Computed values

## YSc3AlN5 in No. 160
PBE results
cell parameter a: 3.199 angstrom
cell length c: 39.00 angstrom

## L12 Cu3Pd in No. 221
MEAM (force field) results
average volume per atom: 12 A^3/atom
experiment: volume = 12.56 Å³/atom (diffraction)

## SnCuO2 in No. 99, two-dimensional (2D) nanosheet, 2-layer slab
PBE+D3(BJ) results
electron work function: 5.1 eV

## Li4NH (lithium nitride hydride) in No. 88, (001) face, 9.8 Å slab
PBEsol results
γ_surf: 0.9 J/m^2

## Ti4Al2CN in P-3m1, (10-10) surface, 5.2 Å film
LDA results
remark: doubtful: it includes the strain energy of another functional's geometry
γ_surf: 2.8 J/m^2

## wurtzite gallium phosphide(10-10), 13.5 Å slab
rev-vdW-DF2 results
ionisation energy: 5.3 eV
experiment: GaP (F-43m): ionisation energy = 6.05 eV

## In4N3BrCl2 in No. 8
PBEsol results
formation energy: -0.1 eV per atom

## ordered Ga0.8Al0.2P0.4As0.6 in No. 160
PET-OMat-S+D3(BJ) (machine-learned potential) results
remark: without LO-TO splitting
top zone-centre optical mode: 441 cm-1